Computed values

Ca1 N6 (C2/c, No. 15) | r2SCAN | electronic contribution to the dielectric constant: 2.78 | lowest zone-centre optical mode frequency: 71 cm⁻¹ | ω_max(Γ) with LO–TO splitting: 2281 cm⁻¹
LaSBr (P-62m) | r2SCAN | electronic contribution to the dielectric constant: 5.97 | lowest zone-centre optical mode frequency: 62 cm⁻¹ | ω_max(Γ) with LO–TO splitting: 296 cm⁻¹ | mean infrared-active phonon frequency: 111 cm⁻¹
Ba1 F4 Zn1 (Cmc21, No. 36) | r2SCAN | electronic contribution to the dielectric constant: 2.41 | lowest zone-centre optical mode frequency: 53 cm⁻¹ | ω_max(Γ) with LO–TO splitting: 499 cm⁻¹ | mean infrared-active phonon frequency: 81 cm⁻¹
Cl1 Cs1 F2 (R-3m, No. 166) | HSE06 | electronic contribution to the dielectric constant: 2.36 | lowest zone-centre optical mode frequency: 66 cm⁻¹ | ω_max(Γ) with LO–TO splitting: 601 cm⁻¹
Al1 Co1 La2 O6 (R-3, No. 148) | r²SCAN+U | electronic contribution to the dielectric constant: 5.20 | lowest zone-centre optical mode frequency: 52 cm⁻¹ | ω_max(Γ) with LO–TO splitting: 761 cm⁻¹
Bi1 Cl4 Li1 (P-1, No. 2) | r2SCAN | electronic contribution to the dielectric constant: 3.84
PbO (P4/nmm) | r2SCAN | electronic contribution to the dielectric constant: 5.55 | lowest zone-centre optical mode frequency: 83 cm⁻¹ | ω_max(Γ) with LO–TO splitting: 488 cm⁻¹
cubic double perovskite Ba2ScTaO6 | r2SCAN | electronic contribution to the dielectric constant: 4.55 | lowest zone-centre optical mode frequency: 112 cm⁻¹ | ω_max(Γ) with LO–TO splitting: 812 cm⁻¹
Bi2 O13 Te5 (P-1, No. 2) | r2SCAN | electronic contribution to the dielectric constant: 4.88
K2Hg3Sn2F12 (C2/m) | r2SCAN | electronic contribution to the dielectric constant: 2.97 | lowest zone-centre optical mode frequency: 17 cm⁻¹ | ω_max(Γ) with LO–TO splitting: 602 cm⁻¹
In2 Se4 Zn1 (I-4, No. 82) | r2SCAN | electronic contribution to the dielectric constant: 6.88; vs observed: In2 Se4 Zn1 (I-4): electronic permittivity 6.84 (film, nanostructure, transmittance and reflectance)
As2 Li2 Th1 (P-3m1, No. 164) | HSE06+D3 | electronic contribution to the dielectric constant: 10.15 | lowest zone-centre optical mode frequency: 130 cm⁻¹ | ω_max(Γ) with LO–TO splitting: 429 cm⁻¹
O13 Rb2 W4 (Pbcm, No. 57) | r2SCAN | electronic contribution to the dielectric constant: 4.44 | lowest zone-centre optical mode frequency: -91 cm⁻¹ | ω_max(Γ) with LO–TO splitting: 971 cm⁻¹
O2-LiCoO2 (P63mc) | r²SCAN+U | electronic contribution to the dielectric constant: 5.29 | lowest optic-mode frequency ω_opt,min: 65 cm⁻¹ | ω_max(Γ) with LO–TO splitting: 715 cm⁻¹ | frequency of Li vibrating in phase with its periodic images: 370 cm⁻¹
ZnC2O4 (P21/c) | r2SCAN | electronic contribution to the dielectric constant: 3.07
F6 Rb1 Ta1 (R-3, No. 148) | r2SCAN | electronic contribution to the dielectric constant: 2.12 | lowest zone-centre optical mode frequency: 74 cm⁻¹ | ω_max(Γ) with LO–TO splitting: 687 cm⁻¹